Simulation summary

compound; symmetry; case; theory; remark; result; experiment
CuSiP2; Ima2; -; SG4; -; electronic density of states near the Fermi level (within about 0.4 eV) 0.303 states/eV per atom; -
V2TiReS8; Pm; -; rVV10; -; "electronic density of states near the Fermi level (within about 0.4 eV) 0.551 states/eV per atom; relative energy vs. the Pmm2 ordering with 57% heteroatomic pairs 5.313 meV per atom"; -
CoAu2CuGe2; Immm; -; SOGGA; -; electronic density of states near the Fermi level (within about 0.4 eV) 0.618 states/eV per atom; -
Nb2WVSe8; Cmmm; -; PBEsol; -; "electronic density of states near the Fermi level (within about 0.4 eV) 0.668 states/eV per atom; spin polarization near E_F 7.15 %; largest atomic spin magnetic moment 0.823 Bohr magnetons"; -
Ag2As2S7; C2/m; at the lattice parameters of Ag2P2S7; WC; -; electronic density of states near the Fermi level (within about 0.4 eV) 0.623 states/eV per atom; -
CuMoSe4; P-1; -; LDA+U; -; electronic density of states near the Fermi level (within about 0.4 eV) 0.507 states/eV per atom; -
Mn2Ga5; P4/mbm; (110) biaxial strain, ε = +2.4%; HSE06; -; "electronic density of states near the Fermi level (within about 0.4 eV) 0.336 states/eV per atom; spin polarization near E_F -11.49 %; largest atomic spin magnetic moment 3.744 Bohr magnetons"; unstrained Mn2Ga5 (P4/mbm): ordered moment 1.777 μB (for Mn, neutron diffraction)
W2Ru4IrPt; C2; ordered, space group Amm2; PBEsol; -; electronic density of states near the Fermi level (within about 0.4 eV) 0.551 states/eV per atom; -
ordered Ba0.25Sr0.25Ca0.5ZnGe; C2/m; at the lattice parameters of BaSrCa2Zn4Sn4; SCAN; doubtful; electronic density of states near the Fermi level (within about 0.4 eV) 0.164 states/eV per atom; -
MnAlGe; Pmmn; spiral order, spins rotating in 90° steps; HSE06; -; "electronic density of states near the Fermi level (within about 0.4 eV) 0.366 states/eV per atom; largest atomic spin magnetic moment 3.271 Bohr magnetons"; MnAlGe (P4/nmm): ordered moment 1.4 μB (powder, for Mn, neutron diffraction)
MnFe5CoGe; P2/m; under biaxial strain of +3% in the (100) plane, other dimensions fixed; HSE06; -; "electronic density of states near the Fermi level (within about 0.4 eV) 0.375 states/eV per atom; spin polarization near E_F -44.81 %; largest atomic spin magnetic moment 3.793 Bohr magnetons"; -
In3Ga3PSb5; Pmm2; -; BEEF-vdW; -; electronic density of states near the Fermi level (within about 0.4 eV) 0.417 states/eV per atom; -
ZrSnPtSe3Te3; Cm; (100) biaxial strain, ε = +1.6%; r²SCAN+D3(BJ); -; "electronic density of states near the Fermi level (within about 0.4 eV) 0.194 states/eV per atom; strain-induced change in total energy 4.626 meV per atom; mean in-plane stress σ_∥ (positive = tensile) 1.734 GPa"; -
WTiSn2S8; C2/m; -; PBEsol; -; electronic density of states near the Fermi level (within about 0.4 eV) 0.426 states/eV per atom; -
ordered Hf0.25Zr0.25Ti0.5PdCuGa; I-42m; -; r2SCAN; -; electronic density of states near the Fermi level (within about 0.4 eV) 0.405 states/eV per atom; -
Ti2Nb2WRu3; P4mm; P4mm order with 33% unlike pairs; HSE12s; -; electronic density of states near the Fermi level (within about 0.4 eV) 0.357 states/eV per atom; -